Computed values

SnGe3SSe3 in Pmm2, +1.5% uniaxial strain along [001] / DFT-PBEsol / unit cell dimension a 3.904 Å / unit-cell edge length b 5.635 Å / c-axis lattice parameter 8.186 Å / crystallographic density D_x 5.584 g cm⁻³ / average nearest-neighbor distance 2.660 Å / shortest Se nearest-neighbour distance 2.624 Å
Hf2ZrS6 in P-3m1 / HSE06@PBE / calculated E_g (direct) 2.729 eV
ordered Si0.5Ge0.5 in P-6m2, (0001) biaxial strain, ε = -0.8% / MACE-MPA-0 (machine-learned potential) / strain energy per atom 1.630 meV atom⁻¹ / mean in-plane stress (negative in compression) -1.514 GPa
A-lanthanum oxide, +1% uniaxial deformation along [0001] / PET-OMat-S+D3(BJ) (machine-learned potential) / cell volume per atom 16.3 Å^3/atom [experimental value: unstrained La2O3 (Ia-3): volume = 18.62 Å³/atom (diffraction)]